Measurements on GaP (F-43m) find a smallest direct gap of 2.78 eV (zincblende, 300 K, at zone centre). cubic GaP was studied in PBE+D3, where its theoretical E_g (direct) equals 1.85 eV.
In experiments on SrCrO4 (P21/c), the formation enthalpy is -1435 kJ/mol, or -2.479 eV/atom (monoclinic). Within PBE+D3, SrCrO4 [P21/c] is found to have an E_form of -2.5 eV/atom.
orthorhombic CsErZnSe3 [Cmcm] was studied in B3LYP, where its E_form equals -1.7 eV/atom.
As measured, SnSe (Pnma) has a smallest direct gap of 1.07 eV (orthorhombic (GeS-type, Pnma), single crystal, 20 K, photoreflectance). Within HLE17, α-SnSe [Pnma] (on the r2SCAN+rVV10 structure) is found to have a theoretical E_g (direct) of 1.45 eV.
tetragonal TbB4 [P4/mbm] was studied in revPBE+D3, where its elastic tensor component C33 equals 456 GPa, its elastic tensor component C44 equals 124 GPa and its elastic tensor component C66 equals 137 GPa.
Measurements on MoBr3 (Pmmn) find a volume of 28.70 Å³/atom (298 K, diffraction). Within RPBE, orthorhombic MoBr3 [Pmmn] (remark: it relaxed far from the starting structure) is found to have an atomic volume of 45 Å3/atom.
In the lab, CuAs2O4 (P42/mbc) shows a volume of 14.69 Å³/atom (diffraction). Within SCAN, trippkeite CuAs2O4 is found to have an atomic volume of 15 Å3/atom.
Experimentally, TiMn2 (P63/mmc) has a = 4.81, c = 7.88 Å (MgZn2 type (C14)). TiMn2 [P63/mmc] was studied in vdW-DF2, where its length of lattice vector a equals 4.807 Å and its c-axis lattice parameter equals 7.959 Å.
Measurements on ThRh3 (Pm-3m) find a = 4.139 Å (diffraction). Within r2SCANh, L12 ThRh3 is found to have a length of lattice vector a of 4.092 Å.
As measured, V3Si (Pm-3n) has a C44 of 81 GPa (A15). Within vdW-DF2, A15 V3Si is found to have an elastic tensor component C33 of 220 GPa, an elastic tensor component C44 of 51.7 GPa and an elastic tensor component C66 of 51.7 GPa.
wulfenite (PbMoO4) was studied in HSE, where its high-frequency dielectric constant equals 4.49.
When ZrFe2 (Fd-3m) is measured, the ordered moment is 0.32 μB (for Zr, opposite to the moments of iron, at 4.2 K, by polarised neutron diffraction, on a single crystal) and the ordered moment is 2.11 μB (for Fe, leaving out a diffuse negative magnetisation, at 4.2 K, by polarised neutron diffraction, on a single crystal). Within r2SCAN0, C15 ZrFe2 is found to have a Zr spin magnetic moment m_s of 1.04 μ_B and a Fe spin magnetic moment m_s of 3.19 μ_B.